Benchmark for ErBi2O4Cl (P4/mmm)

Lattice constant a. Measurements give 3.841 Å (diffraction). Calculations give 3.829 Å with DFT-PBEsol.

Lattice constant c. In the lab it is 8.877 Å (diffraction). Calculations give 8.851 Å with DFT-PBEsol.

Volume. Measurements give 16.37 Å³/atom (diffraction). Calculations give 16.5 Å³/atom with DFT-r2SCAN, 16.22 Å³/atom with DFT-PBEsol, 16.5 Å³/atom with DFT-HSE06, 17.09 Å³/atom with MACE-MPA-0 (machine-learned potential), 16.25 Å³/atom with r2SCAN+rVV10 and 17.06 Å³/atom with DFT-PBE.